## MnCoP2 in Pmc21
r2SCAN meta-GGA results
quadrupole coupling size (Co): 16.8 MHz
highest NQR line (Co): 3.52 MHz

## MoP in P-6m2
r2SCAN meta-GGA results
remark: metallic, and in good metals electrons carry most of the heat
electronic thermal conductivity by Wiedemann Franz at 300 K: 66 W/(m K)
bulk over shear modulus: 1.58
longitudinal sound speed: 7.63 km/s
transverse sound speed: 4.47 km/s
mean sound speed: 4.96 km/s
Debye temperature: 607 K
minimum lattice thermal conductivity: 1.6 W/(m K)
experimental value: Debye temperature 573 K (hexagonal WC-type, single crystal, calorimetric, specific heat)

## BaRh$_{5}$As$_{2}$ in No. 71
r2SCAN meta-GGA results
field gradient Vzz (Ba): 4.76 ×10²¹ V/m²
field gradient's asymmetry (Ba): 0.07
quadrupole coupling size (Ba): 27.2 MHz
highest NQR line (Ba): 13.6 MHz
field gradient Vzz (As): 9.71 ×10²¹ V/m²
field gradient's asymmetry (As): 0.24

## Sn$_{2}$Te$_{3}$ in No. 2
r²SCAN+rVV10 results
elastic constant (C11): 28.5 GPa
elastic constant (C12): 4.4 GPa
elastic constant (C13): 11.0 GPa
elastic constant (C22): 34.1 GPa
elastic constant (C23): 10.3 GPa
elastic constant (C33): 51.3 GPa